First-principles data

| formula | space group | system | theory | volume [Å³ per atom] | measured |
|---|---|---|---|---|---|
| Ag3Zn3Ga2 | Amm2 | - | MACE-MPA-0 (machine-learned potential) | 17 | - |
| HfZrO4 (HZO) | P-4m2 | -1.6% equibiaxial strain in (001) | PBE | 11 | - |
| Sn3Ge5 | Pm | external pressure of 1 GPa | GFN1-xTB (tight binding) | 27 | - |
| ZrVF6 | Fm-3m | - | r2SCAN | 17 | volume 16.74 Å³/atom (diffraction) |
| ZrNb7N8 | Pmmm | - | MACE-MPA-0 (machine-learned potential) | 11 | - |
| Ga4AlPAs4 | R3m | +2% biaxial strain in the (0001) plane | GFN1-xTB (tight binding) | 24 | - |
| Ta2MoHg | Fm-3m | external pressure of 12 GPa | LDA | 16 | - |
| Zr3TiS8 | Pmm2 | - | PBEsol | 23 | - |